SevenNet-l3i5 (machine-learned potential) gives ZrSiO4 (P21/c, #14) an average volume per atom of 10 Å^3/atom. Experimentally, ZrSiO4 (I41/amd) has a volume of 10.94 Å³/atom (diffraction). MACE-MPA-0 (machine-learned potential) predicts that RbLuAsI (R3m, #160) (at 4 GPa) has an average volume per atom of 31 Å^3/atom. PET-OMat-S (machine-learned potential) gives ordered Ge0.125Si0.875 (P-43m, #215) an average volume per atom of 21 Å^3/atom. PET-OMat-S (machine-learned potential) gives ZrGeSi (C2/c) (-2.4% uniaxial strain along [001]) an average volume per atom of 17 Å^3/atom. DFT-PBEsol predicts that ordered Sn0.5Si0.5C (P3m1, #156) (P3m1 order with 38% unlike pairs) has an average volume per atom of 13 Å^3/atom. DFT (LDA) predicts that Ga3Al (I4/mmm) has an average volume per atom of 17 Å^3/atom. DFT-PBEsol predicts that Cs2NaYCl6 (Fm-3m) has an average volume per atom of 30 Å^3/atom. In experiments on Cs2NaYCl6 (Fm-3m), the volume is 30.97 Å³/atom (diffraction). DFT-PBEsol gives Ca3Ag3PSb2 (P-6, #174) an average volume per atom of 22 Å^3/atom. DFT-PBE predicts that B1 InN has an average volume per atom of 13 Å^3/atom. When InN (P63mc) is measured, the volume is 15.39 Å³/atom (diffraction). DFT-PBEsol predicts that LaScFe4 (F-43m, #216) (+2% uniaxial strain along [001]) has an average volume per atom of 15 Å^3/atom. DFT (LDA) gives TlBiS2 (R-3m, #166) an average volume per atom of 26 Å^3/atom. In the lab, it shows a volume of 26.59 Å³/atom (295 K, diffraction). PBE+D3 gives ordered Hg0.25Zn0.75S (Pm, #6) (at 4.5 GPa) an average volume per atom of 20 Å^3/atom.